Computed values

compound & space group & case & method & remark & result & experiment \\
\hline
reidite (zirconium silicate) & - & Re$_\text{Zr}$, 1 of 8 replaced & HSE12s & - & computed gap between the highest occupied and lowest unoccupied levels 3.289 eV; total spin moment per cell 1 μ_B; max. atomic spin moment m$_s$ 0.668 μ_B & - \\
thortveitite-type lutetium pyrosilicate & - & - & DD-r2SCANH & - & computed largest energy gap near the Fermi level 8.241 eV; computed gap between the highest occupied and lowest unoccupied levels 8.241 eV & optical gap 7.15 eV (10 K, exciton peak in synchrotron VUV luminescence excitation) \\
MgMn2P2O8F2 & P1 & - & PBEsol+DMFT & - & highest long-lived on-site d-electron moment in the paramagnetic (PM) phase 3.929 μ_B; max. d-shell μ$_{inst}$ 4.001 μ_B & - \\
In$_3$GaSb$_2$As$_2$ & Amm2 & - & PET-MAD-S 1.6 (machine-learned potential) & - & polycrystalline shear modulus in the Voigt-Reuss-Hill approximation 16.83 GPa; Young's modulus E in the Hill approximation 45.07 GPa; maximum zone-centre vibrational frequency of the computational cell 232.4 cm^-1; In$_3$GaAs$_4$–In$_3$GaSb$_4$ mixing energy (Amm2 endmembers as reference) 3.590 meV/atom; Voigt-Reuss-Hill Poisson ratio ν$_{VRH}$ 0.339; calculated Vickers hardness (empirical relation) 2.541 GPa & - \\
Ba$_5$Bi$_2$O$_2$ & C2/m & (010) surface plane, d$_{slab}$ = 5.5 Å & DFT-HSE06 & - & mean nearest-neighbour distance 2.665 Å; height difference between the highest and lowest nuclei in the film 3.314 Å; shortest interatomic distance d$_{min}$ 2.393 Å & - \\
KB$_2$SbO$_6$ & R$\bar{3}$ & Ti$_\text{Sb}$, 1 of 4 replaced & r2SCAN+D3(BJ)-ATM & - & total spin moment per cell 1 μ_B; max. atomic spin moment m$_s$ 0.091 μ_B & - \\
ScZr$_2$Fe & Pnma & - & DFT-r2SCAN & - & density of states N(E) averaged over approximately E$_F$ ± 0.4 eV 1.032 states/eV per atom & - \\
HfWSi & Pnma & (100) surface, 13.8 Å film & DFT (LDA) & doubtful: it includes the strain energy of another functional's geometry & surface energy σ 3.4 J m-2 & - \\